Compound & Space group & System & experiment & Functional & Remark & Result \\
\hline
CrFePd$_{6}$ & I4mm, tetragonal & - & - & LDA & doubtful: the run may have ended in a false, metastable or unconverged electronic or spin state & lattice parameter a 3.772 Å; c lattice constant 15.12 Å; theoretical density 11.52 g/cm3; nearest-neighbor distance averaged over all atoms 2.649 Å; shortest Fe–neighbor distance in the first coordination shell 2.633 Å; longest Fe–neighbour distance in the first coordination sphere 2.682 Å \\
Cd$_{3}$ZnSe$_{2}$Te$_{2}$ & P3m1, trigonal & - & - & r²SCAN & - & atomic volume 30.4 Å^3/atom \\
AlPb2TaO6 & Amm2 & - & - & PBE & doubtful & electron effective mass 0.49 m₀ \\
CsRbIn$_{2}$BrCl$_{5}$ & Imm2, orthorhombic & - & - & PET-OMat-S+D3(BJ) (machine-learned potential) & - & formation energy from the elements -1.67 eV/atom \\
Ge2SnMgO4 & P4mm & at 3 GPa & - & GW (G0W0 from PBE) & - & theoretical direct gap E$_{g}$,dir 2.661 eV \\
Hf5AlSiC3 & R3m & +2% biaxial strain in the (0001) plane & - & PBEsol & - & lattice parameter a 3.322 Å; c lattice constant 48.60 Å; theoretical density 10.55 g/cm3; nearest-neighbor distance averaged over all atoms 2.394 Å; shortest Al–neighbor distance in the first coordination shell 2.983 Å; longest Al–neighbour distance in the first coordination sphere 3.322 Å \\
Mg2Cd2HgSe5 & P3m1 & +3% biaxial strain in the (11-20) plane & - & PBE & - & atomic volume 29.8 Å^3/atom \\
Al4N3F3 & C2 & - & - & HSE06@PBE & - & theoretical E$_{g}$ 4.28 eV \\
Li$_{3}$InGa$_{2}$S$_{6}$ & - & 2D slab & - & PBE & - & electron affinity (EA) 4.43 eV \\
cadmium bromide (CdBr$_{2}$) & - & 2D slab & - & PBE+D3(BJ) & - & min. optical phonon freq. at Γ (imag. as negative) 71.01 1/cm \\
corundum-type In2O3 & R-3c & - & volume 12.61 Å³/atom (diffraction) & r²SCAN & - & atomic volume 12.8 Å^3/atom \\
In$_{2}$GaAsSb$_{2}$ & P3m1, trigonal & - & - & PBEsol & - & bulk modulus 49 GPa \\
α-sodium cobalt oxide & - & - & - & r²SCAN & - & bulk modulus 159 GPa \\
ZrSiC2 & P3m1 & - & - & PBE & doubtful & electron effective mass 0.74 m₀ \\
cubic barium chloride & - & +1% uniaxial strain along [001] & - & LDA & - & harmonic average of the effective mass of holes over crystal directions 1.043 m₀; strain-induced change in total energy 0.381 meV per atom; uniaxial normal stress (compression negative) 0.442 GPa \\
Cs$_{2}$Pt$_{3}$S$_{2}$Se$_{2}$ & Fmm2, orthorhombic & -1.5% uniaxial strain along [100] & - & LDA & doubtful & electron effective mass 0.95 m₀ \\
magnesium metasilicate (MgSiO$_{3}$) & C2/m, monoclinic & - & MgSiO3 (orthorhombic): density 3.198 g/cm³ (single crystal, 298 K, X-ray density) & PBEsol & - & theoretical density 3.639 g/cm3; nearest-neighbor distance averaged over all atoms 1.778 Å; lattice parameter a 10.69 Å; b 2.801 Å; c lattice constant 6.323 Å; ∠(a, c) of the conventional cell 104.7 degrees \\
CaHfO$_{2}$S & P4/mmm, tetragonal & at 3 GPa & - & PBE0@PBE & - & theoretical E$_{g}$ 4.65 eV \\
LaNi$_{2}$Si$_{2}$ & I4/mmm, tetragonal & - & a = 4.112, c = 9.712 Å (polycrystal, Guinier powder X-ray diffraction) & PBEsol & - & lattice parameter a 4.076 Å; c lattice constant 9.557 Å; theoretical density 6.536 g/cm3; nearest-neighbor distance averaged over all atoms 2.488 Å \\
alpha-cristobalite silica & P4$_{1}$2$_{1}$2, tetragonal & -2% uniaxial strain along [110] & unstrained SiO2 (P42/mnm): optical gap 8.75 eV (single crystal, 290 K, optical absorption threshold) & PBE+D3(BJ) & - & theoretical direct gap E$_{g}$,dir 5.569 eV \\
Ti$_{4}$AlN$_{3}$ MAX phase & - & - & a = 2.99, c = 23.37 Å, density 4.77 g/cm³ (hexagonal, calculated from lattice parameters) & PBEsol & - & lattice parameter a 2.964 Å; c lattice constant 23.27 Å; theoretical density 4.885 g/cm3; nearest-neighbor distance averaged over all atoms 2.165 Å; shortest Al–neighbor distance in the first coordination shell 2.815 Å; longest Al–neighbour distance in the first coordination sphere 2.964 Å \\
AlTaC2 & P63mc & - & - & PET-OMat-S (machine-learned potential) & - & C44 74.01 GPa \\
KLaHf$_{2}$O$_{6}$ & Pmm2, orthorhombic & - & - & HSE06@PBE & - & theoretical direct gap E$_{g}$,dir 5.774 eV \\
Si$_{2}$CGe & P3m1, trigonal & -1.5% uniaxial strain along [0001] & - & CHGNet 0.3.0 (machine-learned potential) & doubtful: it relaxed to a cell whose proportions differ from the given one's by over 8% & strain-induced change in total energy 1.248 meV per atom; uniaxial normal stress (compression negative) -1.657 GPa \\
Rh$_{3}$Cu & Pmmm, orthorhombic & - & - & AM05 & - & min. optical phonon freq. at Γ (imag. as negative) 135.2 1/cm \\
Sr2HfRuO6 & C2/m & - & - & MACE-MPA-0 (machine-learned potential) & - & min. optical phonon freq. at Γ (imag. as negative) 55.68 1/cm \\
CuFeI$_{4}$ & Cm, monoclinic & - & - & LDA & doubtful & polycrystalline shear modulus in the Voigt-Reuss-Hill approximation 12.75 GPa; Young's modulus E in the Hill approximation 33.27 GPa; ν$_{H}$ 0.304 \\
BeCd$_{2}$ & Amm2, orthorhombic & - & - & LDA & - & atomic volume 17.2 Å^3/atom \\
FeCoPt2 & Cmmm & - & - & r²SCAN & doubtful: it includes the strain energy of another functional's geometry & formation energy from the elements -0.24 eV/atom \\
Al$_{2}$CS & R$\bar{3}$m, rhombohedral & - & - & PBEsol & - & theoretical density 3.397 g/cm3; nearest-neighbor distance averaged over all atoms 2.206 Å; lattice parameter a 3.185 Å; c lattice constant 16.36 Å; average distance from the Al site to its 3 nearest neighbors 2.107 Å \\
MgZnO$_{2}$ & Pmn2$_{1}$, orthorhombic & +3% uniaxial strain along [010] & - & PBE+D3(BJ) & - & strain-induced change in total energy 1.872 meV per atom; uniaxial normal stress (compression negative) 1.831 GPa \\
CoNi2B3 & Amm2 & - & - & PBEsol & - & density of states N(E) averaged over approximately E$_{F}$ ± 0.4 eV 0.398 states/eV per atom \\